First-principles data

At the DFT-PBEsol level, rhombohedral barium titanate ((11-20) plane strained biaxially by -0.8%) shows a computed smallest direct gap of 2.462 eV. In the lab, unstrained BaTiO3 (tetragonal, P4mm) shows a smallest direct gap of 3.05 eV (single crystal, 298 K, from k^2 extrapolation, optical absorption edge). At the DFT-PBEsol level, orthorhombic NbIn3O4 in Imm2 shows a computed smallest direct gap of 1.815 eV. At the hybrid DFT (HSE06) level, trigonal CuLaS2 in P3m1 (at p = 1 GPa) shows a computed smallest direct gap of 2.881 eV. At the PBEsol0+SOC level, rhombohedral Ga5P2As2Sb in R3m ((10-10) plane strained biaxially by +0.5%) shows a computed smallest direct gap of 0.950 eV, an energy difference ΔE with respect to the unstrained lattice of 0.603 meV atom⁻¹ and an average in-plane normal stress (+ tensile, − compressive) of 0.848 GPa. At the revM11 level, W2S3Se in P3m1 shows a computed smallest direct gap of 5.824 eV. At the MGGAC level, rhombohedral ZnCd5SSe5 in R3 ((0001) plane strained biaxially by +1%) shows a computed smallest direct gap of 1.997 eV. At the optB88-vdW level, cubic aluminum nitride (AlN) in F-43m shows a computed smallest direct gap of 4.253 eV. In the lab, AlN (F-43m) shows a smallest direct gap of 5.93 eV (film, spectroscopic ellipsometry). At the hybrid DFT (HSE06) level, rhombohedral Sn3NO4F3 in R3 shows a computed smallest direct gap of 2.764 eV and a harmonic average of the effective mass of holes over crystal directions of 3.084 m₀. According to hybrid DFT (HSE06), tetragonal SnGaAuS4 in I-4 (constrained to the AgGaSnS4 lattice) has a computed smallest direct gap of 1.893 eV. According to DD-RSH-CAM, AlB4N5 in I-4 (at 6 GPa) has a computed smallest direct gap of 6.955 eV. According to hybrid DFT (HSE06), monoclinic Ga2InAlN3As in Cm has a computed smallest direct gap of 0.970 eV. According to B1WC, cubic Ta2NaKO6 in Fm-3m ((001) plane strained biaxially by -1.5%) has a computed smallest direct gap of 3.525 eV.